Simulation summary

| compound | space group | case | functional | remark | calculated band gap [eV] | lab value |
|---|---|---|---|---|---|---|
| ErHCl | - | two-dimensional structure | r2SCAN+D3(BJ) | - | 0.0 | - |
| YLuH2ClI3 | P3m1, #156 | SL with (m, n) = (2, 2) | Hartree-Fock | - | 10.1 | - |
| Sc2SbS | R-3m, #166 | - | HSE12s | - | 0.0 | - |
| Ge2STe | Pm | - | DFT-LDA | doubtful: the gap is so narrow that the bands may be crossed or inverted | 0.1 | - |
| TaNbCo3Ru intermetallic | P2/m, #10 | SL with (m, n) = (1, 1) | mBEEF | - | 0.0 | - |
| nickel palladium boride NiPdB | P4/mbm, #127 | SL with (m, n) = (1, 1) | GGA-PBEsol | - | 0.0 | - |
| InVO4-III | - | - | B3LYP | - | 4.9 | - |
| B1 InAs | - | - | vdW-DF-cx | - | 0.0 | InAs (F-43m): band gap 0.36 eV |
| yttrium scandium gallium carbide Y2ScGaC | P4/mmm, #123 | - | OFR2 | - | 0.0 | - |
| magnesium zinc carbide MgZnC | P4/mmm, #123 | SL with (m, n) = (4, 4) | GGA-PBEsol | - | 0.0 | - |
| Rb4ZnCdPbSn | Cm | - | PBE0 | - | 1.1 | - |
| CrHfCN | I-4m2, #119 | SL with (m, n) = (1, 1) | HSE | - | 0.0 | - |
| ordered Mg2Zn0.5Hg0.5As2 | P3m1, #156 | SL with (m, n) = (1, 1) | r2SCAN+D3(BJ) | - | 0.4 | - |
| Pt6SnPb | R-3m | 2 + 2 superlattice | r²SCAN | - | 0.0 | - |
| chalcopyrite CuGaS2 | - | - | HSE | - | 2.2 | band gap 2.49 eV |
| SnAt2 | - | two-dimensional structure, two monolayers in the same orientation, astatine above astatine | DFT-LDA | - | 1.3 | - |